Simulation summary

| Formula | Space group | System | Theory | Remark | Result | measured |
|---|---|---|---|---|---|---|
| AgAlO2 | Pna2_1, #33 | +1% biaxial strain parallel to (001) | DD-PBE0 | - | photon energy at which the absorption coefficient reaches 10 μm⁻¹ 5.323 eV; power reflection coefficient at 589 nm 8.620 %; n(589 nm) 1.831; extinction coefficient k at 589 nm 0.000; n(193 nm) 2.086; extinction coefficient k at 193 nm 0.370 | - |
| C2H2N6O4 | P2_1/c, #14 | pressure: 4 GPa | r2SCAN+D3(BJ) | doubtful | CBM effective mass 5.17 m0 | - |
| Cs2Rb2SeTe | C2/c, #15 | Imm2 site ordering | r2SCAN50 | doubtful: it includes the strain energy of another functional's geometry | relative energy vs. Imma ordering 0.013 meV atom⁻¹ | - |
| Cd3MgO | Pm-3m, #221 | - | PBEsol | - | enthalpy of formation -0.11 eV per atom | - |
| In2B4N5P | P3m1 | - | SCAN | doubtful | density of states within about 0.4 eV of the Fermi energy 0.231 states/eV per atom | - |
| AsNiZr | Cmcm, #63 | +1.6% biaxial strain parallel to (001) | r²SCAN | - | density of states within about 0.2 eV of the Fermi energy 0.790 states/eV per atom | - |
| TiZnGa2 | P4/mmm | - | PBEsol | - | density ρ 7.182 g/cm3; average nearest-neighbor distance 2.734 Å; lattice parameter a 3.908 Å; unit-cell edge length c 3.825 Å; mean Ga-site bond distance (CN = 12) 2.744 Å | - |
| InPd | Pm-3m, #221 | +1.2% biaxial strain parallel to (110) | r²SCAN | - | density ρ 10.38 g/cm3; average nearest-neighbor distance 2.820 Å; shortest In nearest-neighbour distance 2.820 Å; distance from In to its farthest first-shell neighbor 2.867 Å; ε_⊥ (normal to the (110) plane) -1.312 % | - |
| Al3Cu2PtSc3 | P-62m, #189 | - | PBEsol | - | enthalpy of formation -0.67 eV per atom | - |
| ordered ZrSe1.6Te0.4 | P3m1, #156 | -2% biaxial strain parallel to (0001) | rev-vdW-DF2 | - | atomic volume 25.3 Å³/atom | - |
| MnFe3Co2Ni2 | Amm2 | at 15 GPa | PBEsol | - | magnetization M 1.03 μB/atom | - |
| Ag12BiIn3 | Im-3m, #229 | uniaxial strain ∥ [001]: -2.4% | r²SCAN | - | density ρ 10.13 g/cm3; average nearest-neighbor distance 2.931 Å; shortest In nearest-neighbour distance 2.918 Å; distance from In to its farthest first-shell neighbor 3.028 Å; mean transverse strain ε_trans 1.229 % | - |
| GePZr3 | Cmcm, #63 | - | PET-OMAD-S (machine-learned potential) | - | atomic volume 19.6 Å³/atom | - |
| H3Sb | Ama2, #40 | - | rev-vdW-DF2 | doubtful | atomic volume 17.6 Å³/atom | - |
| AtLu3O4 | P4/mmm, #123 | - | HSE06+BSE | - | power reflection coefficient at 589 nm 16.56 %; n(589 nm) 2.372 | - |
| I3PbTl | Cmcm, #63 | - | AM05 | - | computed lowest direct bandgap 2.018 eV | band gap = 2.17 eV (single crystal, UV-vis-IR absorption spectroscopy) |